{"formula": "Co3As", "sg": "Pm-3n", "xc": "DFT-r2SCAN", "average volume per atom [Å³ per atom]": 11.7}
{"formula": "tetragonal BAs", "sg": "P4_2/mnm", "xc": "DFT-r2SCAN", "average volume per atom [Å³ per atom]": 14.5, "experimental value": "BAs (F-43m): volume = 13.63 Å³/atom (diffraction)"}
{"formula": "triclinic Sc4SiGe3", "sg": "P-1", "case": "P-1-type order, 50% pairs of dissimilar atoms", "xc": "DFT-PBEsol", "average volume per atom [Å³ per atom]": 18.4}
{"formula": "MgHgMn2Te4", "sg": "R3m", "xc": "DFT-PBEsol", "remark": "not the ground state", "average volume per atom [Å³ per atom]": 32.2}
{"formula": "Pb2Sn2MgSe5", "sg": "R3m", "xc": "DFT-PBEsol", "average volume per atom [Å³ per atom]": 26.0}
{"formula": "trigonal ScGa2Sb3As6", "sg": "P3m1", "xc": "r2SCAN+D3(BJ)", "average volume per atom [Å³ per atom]": 28.5}
{"formula": "Ba2SrIn2As4", "sg": "C2/m", "case": "+0.8% biaxial strain in the (001) plane", "xc": "DFT-PBEsol", "average volume per atom [Å³ per atom]": 29.4}
{"formula": "trigonal CuCo3Au3In3", "sg": "P3m1", "xc": "DFT-PBEsol", "average volume per atom [Å³ per atom]": 16.6}
{"formula": "monoclinic Nb2NiBi", "sg": "P2_1/m", "xc": "HSEsol+SOC", "average volume per atom [Å³ per atom]": 17.5}
{"formula": "BeAg2PbSe4", "sg": "I-4", "xc": "DFT-r2SCAN", "average volume per atom [Å³ per atom]": 25.3}
{"formula": "monoclinic In3Al3Se2Te4", "sg": "Cm", "case": "biaxially strained by +0.5% in the (001) plane", "xc": "rev-vdW-DF2", "average volume per atom [Å³ per atom]": 32.2}
{"formula": "TaNi7", "sg": "Fm-3m", "case": "-1.5% uniaxial strain along [110]", "xc": "SevenNet-0 (machine-learned potential)", "average volume per atom [Å³ per atom]": 11.6}
{"formula": "orthorhombic Y6Au4AlGa", "sg": "Cmmm", "xc": "PET-OMat-S (machine-learned potential)", "average volume per atom [Å³ per atom]": 23.3}
{"formula": "tetragonal RbPbCl3", "sg": "I4/mcm", "xc": "DFT-HSE06", "average volume per atom [Å³ per atom]": 34.7}
{"formula": "orthorhombic Cd5Ir6Al", "sg": "Immm", "xc": "HISS", "average volume per atom [Å³ per atom]": 15.8}
{"formula": "tetragonal Nb7W", "sg": "I4/mmm", "xc": "DFT-PBEsol", "average volume per atom [Å³ per atom]": 17.2}
{"formula": "orthorhombic Ba2Sc2O5", "sg": "Pbam", "case": "under an applied pressure of 6 GPa", "xc": "DFT-PBEsol", "average volume per atom [Å³ per atom]": 14.6}
{"formula": "Cu4SnSb", "sg": "P4mm", "xc": "DFT-r2SCAN", "average volume per atom [Å³ per atom]": 15.9}
{"formula": "monoclinic C8H8BrNO2", "sg": "P2_1", "case": "under an applied pressure of 1 GPa", "xc": "MACE-MPA-0+D3(BJ) (machine-learned potential)", "remark": "doubtful: it relaxed to a cell whose proportions differ from the given one's by over 8%", "average volume per atom [Å³ per atom]": 10.7, "experimental value": "C8H8BrNO2 (P21) at ambient pressure: volume = 10.97 Å³/atom (296 K, diffraction)"}
{"formula": "orthorhombic ZrPdSi", "sg": "Pnma", "case": "biaxially strained by +4.5% in the (001) plane", "xc": "DFT-HSE06", "average volume per atom [Å³ per atom]": 17.3}
{"formula": "tetragonal Ca5Ag4Al", "sg": "P4/mmm", "xc": "PET-OMAD-S (machine-learned potential)", "average volume per atom [Å³ per atom]": 24.3}
{"formula": "monoclinic TiPt2Se6", "sg": "C2/m", "xc": "rev-vdW-DF2", "average volume per atom [Å³ per atom]": 22.5}
{"formula": "tetragonal Be2CuInTe4", "sg": "I-42m", "xc": "DFT-HSE06", "average volume per atom [Å³ per atom]": 26.3}
{"formula": "cubic Ti6ZnGa", "sg": "Pm-3", "case": "biaxially strained by +3% in the (001) plane", "xc": "DFT-PBEsol", "average volume per atom [Å³ per atom]": 16.3}
{"formula": "Ruddlesden-Popper Sr2TiO4", "sg": "I4/mmm", "xc": "SOGGA11", "average volume per atom [Å³ per atom]": 14.3, "experimental value": "volume = 13.58 Å³/atom (diffraction)"}
{"formula": "Cu3Ag3Sn2Sb2", "sg": "Pm", "xc": "DFT-PBEsol", "average volume per atom [Å³ per atom]": 18.9}
{"formula": "tetragonal Rh4Zn3Bi", "sg": "I4/mmm", "xc": "DFT-PBEsol", "average volume per atom [Å³ per atom]": 14.4}
{"formula": "tetragonal ZnAl2HfN4", "sg": "I-42m", "xc": "DFT-PBEsol", "average volume per atom [Å³ per atom]": 11.8}
{"formula": "monoclinic Ga2PAs", "sg": "Cm", "xc": "DFT-PBEsol", "average volume per atom [Å³ per atom]": 21.3}
{"formula": "Pt2CoSi", "sg": "Fmmm", "xc": "DFT-r2SCAN", "average volume per atom [Å³ per atom]": 13.4}
{"formula": "tetragonal PbLa2Nb2O9", "sg": "I4/mmm", "xc": "DFT-PBEsol", "average volume per atom [Å³ per atom]": 13.8}
{"formula": "trigonal InGa3P4", "sg": "P3m1", "xc": "mBEEF", "average volume per atom [Å³ per atom]": 21.8}